Calculated properties

Sn4SbTe3 (R-3m) | optB86b-vdW | volume per atom 31.1 Å^3/atom
phenacite (beryllium orthosilicate) | r2SCAN | volume per atom 8.8 Å^3/atom; vs observed: volume = 8.75 Å³/atom (298 K, diffraction)
Hg5TeSe4 (I-4) | r2SCAN+rVV10 | volume per atom 30.1 Å^3/atom
Zn2Si2SbP3 (C2) | r2SCAN | volume per atom 20.8 Å^3/atom
intermetallic Tb2IrZn (P2_1/m) | r2SCAN | volume per atom 22.2 Å^3/atom
Ca2Ti3O8 (C2/m) | r2SCAN+U+rVV10 | volume per atom 12.2 Å^3/atom
intermetallic Sc4Ir2Pd (R-3m) | r2SCAN | volume per atom 18.9 Å^3/atom
Sc3Bi2Te (I4/mmm) | r2SCAN | volume per atom 26.6 Å^3/atom
chalcopyrite ZnGeSb2 | PBEsol | volume per atom 28.1 Å^3/atom
intermetallic LaMn2Ni3 (P6/mmm) | r2SCAN | volume per atom 15.6 Å^3/atom
Bi2AsSe (R-3m) | r2SCAN+rVV10 | volume per atom 27.1 Å^3/atom
Li7NbO6 (lithium niobium oxide) (P1) | r2SCAN | volume per atom 8.9 Å^3/atom
Mg2HgSe3 (Cc) | r2SCAN | volume per atom 27.3 Å^3/atom
CaBe2Ge2-type SmNi2As2 | r2SCAN | volume per atom 16.2 Å^3/atom
Hf3Ga2 (P4/mbm) | PBEsol | volume per atom 18.7 Å^3/atom
body-centered cubic wolfram | r2SCAN | volume per atom 15.9 Å^3/atom; vs observed: volume = 15.85 Å³/atom (diffraction)
β-CdP2 (P43212) | r2SCAN | volume per atom 23.4 Å^3/atom; vs observed: volume = 23.04 Å³/atom (diffraction)
Ti4CrTe2 (titanium chromium telluride) (I4/mcm) | r2SCAN | volume per atom 19.0 Å^3/atom
Nb5Sb4 (niobium antimonide) (I4/m) | r2SCAN | volume per atom 21.5 Å^3/atom; vs observed: volume = 21.02 Å³/atom (diffraction)
intermetallic Li2Tl (Cmcm) | r2SCAN | volume per atom 18.9 Å^3/atom
Ti6TaRh5 (Pmmm), no spin | r2SCAN | volume per atom 15.2 Å^3/atom
intermetallic Fe7Co4Ga (P-1) | r2SCAN | volume per atom 11.7 Å^3/atom
Ta2O2(Se2O5)(SeO3)2 (Pc) | r2SCANh | volume per atom 14.2 Å^3/atom
YCuW2O8 (P2/c) | r2SCAN0 | volume per atom 12.2 Å^3/atom; vs observed: volume = 12.21 Å³/atom (diffraction)